First-principles data

Calculations on a two-dimensional crystal of PbAt$_{2}$ with SCAN+rVV10 yield an energy of formation of -0.67 eV per atom.

Calculations on GaAg$_{2}$Ba (R-3m, No. 166) with SevenNet-l3i5 (machine-learned potential) yield an energy of formation of -0.29 eV per atom.

Calculations on NiCoZr$_{2}$Ge$_{2}$ (P2$_{1}$/c, No. 14) (2 + 2 superlattice) with HSE06 yield an energy of formation of -0.72 eV per atom.

Calculations on PtCoLa (Imma, No. 74) with PET-OMat-S (machine-learned potential) yield an energy of formation of -0.57 eV per atom.

Calculations on Pt$_{2}$Co$_{8}$WMo (Pmn2$_{1}$, No. 31) (2 + 2 superlattice) with r2SCAN (remark: doubtful) yield an energy of formation of -0.02 eV per atom.

Calculations on Na2SrSeS (P-3m1) (4 + 4 superlattice) with PET-OMat-S (machine-learned potential) yield an energy of formation of -1.47 eV per atom.

Calculations on ScCoBC (Pmm2) (3 + 3 superlattice) with WC (remark: doubtful: it includes the strain energy of another functional's geometry) yield an energy of formation of -0.35 eV per atom.

With r2SCAN, we obtain for Y10CP (R-3m) (2 + 2 superlattice) an energy of formation of -0.36 eV per atom.

With r2SCAN, we obtain for CuAlBr4 (I-4) an energy of formation of -1.12 eV per atom.

With LDA, we obtain for VIr3 (Pm-3m) (remark: doubtful: it includes the strain energy of another functional's geometry) an energy of formation of -0.49 eV per atom.

With MS-B86bl, we obtain for Ni$_{3}$Cu$_{3}$Ta$_{2}$ (P-6m2, No. 187) (remark: doubtful: it includes the strain energy of another functional's geometry) an energy of formation of -0.05 eV per atom.

With r2SCAN, we obtain for La2Ni4InPb (P2/m, no. 10) (superlattice period 2 + 2) an energy of formation of -0.41 eV per atom.

Calculations on aluminum antimonide (P4$_{2}$/mnm, No. 136) with LDA yield an energy of formation of -0.08 eV per atom. In the lab, AlSb (F-43m) shows a formation enthalpy of -50.4 kJ/mol.

With LDA, we obtain for PtFe$_{2}$Ta (P4/mmm, No. 123) (remark: doubtful: it includes the strain energy of another functional's geometry) an energy of formation of -0.37 eV per atom.

With LDA, we obtain for Cu$_{2}$Nb (Fd-3m, No. 227) (remark: doubtful: it includes the strain energy of another functional's geometry) an energy of formation of 0.11 eV per atom.

Calculations on B19 IrW with LAK yield an energy of formation of -0.30 eV per atom.

With PET-OMat-S (machine-learned potential), we obtain for Y$_{2}$Cd$_{5}$Mg$_{5}$ (Pmma, No. 51) (2 + 2 superlattice) an energy of formation of -0.15 eV per atom.

With RPA@PBEsol, we obtain for CrFeGe2 (Fm-3m) (remark: doubtful: it includes the strain energy of another functional's geometry) an energy of formation of 0.18 eV per atom.

Calculations on Pd$_{2}$B (Pnnm, No. 58) with HSE06 yield an energy of formation of -0.40 eV per atom.

Calculations on Ni$_{2}$Cu$_{2}$RhTi (P-4m2, No. 115) (2 + 2 superlattice) with r2SCAN+rVV10 yield an energy of formation of -0.24 eV per atom.

With HSE06, we obtain for HgZnS2 (Cm) an energy of formation of -0.57 eV per atom.

Calculations on AuCuTi (P6/mmm, No. 191) (2 + 2 superlattice) with r2SCAN yield an energy of formation of -0.17 eV per atom.

With PBEsol, we obtain for CaCoAuGe2 (I-4m2) an energy of formation of -0.39 eV per atom.

With AM05, we obtain for RuBC (Pmm2, No. 25) (1 + 1 superlattice) (remark: doubtful: it includes the strain energy of another functional's geometry) an energy of formation of 0.37 eV per atom.